rSCAN run on rock salt InN, uniaxial strain ε = -1.6% along [001] finished: volume = 12.5 A^3/atom [measured: unstrained InN (P63mc): volume 15.39 Å³/atom (diffraction)]
PET-OMat-S (machine-learned potential) run on LaAlTa₂S₈ (space group Cm), (001) in-plane biaxial strain of -3% finished: strain energy E_s = 13.36 meV atom⁻¹, average in-plane stress (tensile positive) = -2.901 GPa
PBE+D3(BJ) run on InGaSeTe (space group R3m), (0001) in-plane biaxial strain of +2.4% finished: volume = 30.4 A^3/atom
PBE run on SrAl₆ZrO₁₂ (space group C2), (100) in-plane biaxial strain of -1% finished: electron effective mass = 2.05 m_e
PBEsol run on AgAl₄ (space group P6̄m2), (112̄0) in-plane biaxial strain of +1% finished: volume = 16.4 A^3/atom
GLLB-SC run on BaPbSn₂O₆ (space group P4/mmm) finished: calculated band-gap energy = 3.36 eV
PBEsol run on Y₄Sc₃InN₈ (space group P2/m) (remark: doubtful) finished: electron effective mass = 0.22 m_e
PBE run on PbGeSSe (space group P4/mmm) finished: calculated band-gap energy = 0.00 eV